ZnMn2O4 (I41/amd), -1.2% uniaxial strain along [001] / GGA-PBEsol (remark: not the ground state) / mean transverse strain 0.346 %
Ti2HgC2 (P4mm) / DFT-LDA / calculated band gap 0.00 eV
CuN₂RbSc (P-4m2), +5.4% shear strain between [100] and [001] / PW91 / calculated band gap 0.00 eV
SnSi3Ge4 (P-4m2) / HSE06@PBE / calculated band gap 0.84 eV
S₅Se₂Zn₇ (I-4m2), +1.12% shear strain between [001] and [100] / PBEsol+D3 / calculated band gap 1.99 eV
GeSi₂ (P3m1), +1% uniaxial strain along [0001] / GW (G₀W₀@PBE) / calculated smallest direct gap 1.798 eV
corundum-type Mn2O3 (R-3c) / GGA-PBE / lattice constant a 4.999 Å / lattice constant c 13.99 Å / density 5.195 g/cm³ / mean distance to the nearest neighbour 1.978 Å [expt.: a = 5.04, c = 14.12 Å (corundum); Mn2O3 (bixbyite, Tl2O3 type, Ia-3): density = 5.032 g/cm³ (298 K, X-ray density)]
As₂MgO₈Si (Amm2) / r²SCAN / density 4.089 g/cm³ / mean distance to the nearest neighbour 1.715 Å / lattice constant a 5.798 Å / lattice constant b 6.396 Å / lattice constant c 7.232 Å / mean distance from the As site to its 4 nearest neighbours 1.697 Å
L12 Ni3Ge (Pm-3m), at 2 GPa / GGA-PBEsol (remark: without LO-TO splitting) / highest zone-center phonon frequency 303 cm⁻¹
TaRhS4, sheet / GGA-PBEsol / ionization potential 5.81 eV
CuNaSe (P4/nmm), +1% uniaxial strain along [110] / GGA-PBEsol / energy relative to the unstrained cell 0.206 meV/atom / uniaxial stress, positive in tension 0.420 GPa
InTe (P63/mmc), -3.6% biaxial strain in the (0001) plane / PBE+D3(BJ) / volume 33.5 Å³ per atom [expt.: unstrained InTe (Fm-3m): volume = 29.22 Å³/atom (diffraction)]
Li2Si (R-3m) / MACE-MPA-0 (machine-learned potential) / volume 17.0 Å³ per atom
N₂O₃Zr₃ (Cmc2₁), -1% biaxial strain in the (100) plane / MACE-MPA-0 (machine-learned potential) / volume 14.7 Å³ per atom
In3GaAlAs5 (R3m) / r²SCAN / hole mass (harmonic mean over directions) 0.080 m_e
C₃Ge₂Pb₃Sn₂ (P3m1) / rev-vdW-DF2 / formation energy 0.94 eV per atom
AsFHg₂ (P3m1) / SevenNet-0 (machine-learned potential) / formation energy -0.41 eV per atom
BrCl₂Lu₂P (P2/m) / PBE+D3(BJ) (remark: doubtful) / formation energy -1.61 eV per atom
Hg4SeTe3 (P-43m) / GGA-PBE / bulk modulus 36 GPa
2H-GaSb, at 0.5 GPa / GGA-PBE (remark: without LO-TO splitting) / highest zone-center phonon frequency 216 cm⁻¹ [expt.: GaSb (zinc blende, F-43m) at ambient pressure: highest zone-centre phonon = 225.6 cm⁻¹ (Raman scattering)]
BaTiO3 (C2221), +1.5% uniaxial strain along [001] / GGA-PBE / volume 13.9 Å³ per atom [expt.: unstrained BaTiO3 (R3m): volume = 12.84 Å³/atom (diffraction)]
BaSrCrBiO6 (F-43m) / GGA-PBE / net magnetic moment 0.10 μB per atom
S₄Se₂Sn₃ (P-3m1), P-3m1 order with 17% unlike pairs / PBE+D3(BJ) / formation energy -0.49 eV per atom
Pb2HfTiO6 (Pmm2), +0.75% uniaxial strain along [010] / GGA-PBE / longest distance from Ti to its first shell of neighbours 2.057 Å / mean transverse strain -0.304 %
BaHfO₇Ti₂ (Imma), at 16 GPa / r2SCAN+rVV10 / volume 11.3 Å³ per atom
In₂NP (P4/mmm) / RPBE / calculated band gap 0.00 eV
O₄ScTa (I-4m2) / SevenNet-l3i5 (machine-learned potential) / shear modulus (Hill average) 51.15 GPa / Young's modulus (Hill average) 139.7 GPa / elastic constant C11 363.4 GPa / elastic constant C12 100.2 GPa / elastic constant C13 124.3 GPa / elastic constant C33 194.7 GPa
altaite (PbTe) / r2SCAN+rVV10 (remark: without LO-TO splitting) / highest zone-center phonon frequency 41 cm⁻¹ [expt.: highest zone-centre phonon = 25.81 cm⁻¹ (rocksalt, single crystal, 100 K, inelastic neutron scattering)]
VMo2C3 (P-6m2), on the lattice of TaMo2C3 / GGA-PBE / mean distance to the nearest neighbour 2.210 Å / mean distance from the V site to its 6 nearest neighbours 2.206 Å
GePb₂Sn (P3m1), at 3 GPa / r2SCAN+SOC / density of states within about 0.2 eV of the Fermi level 0.288 states/eV per atom
In2PSb (P3m1) / PET-MAD-S 1.6 (machine-learned potential) / lowest optical phonon at the zone centre (negative if imaginary) 42.15 cm⁻¹
ScInO3 (R-3) / GGA-PBEsol / volume 12.2 Å³ per atom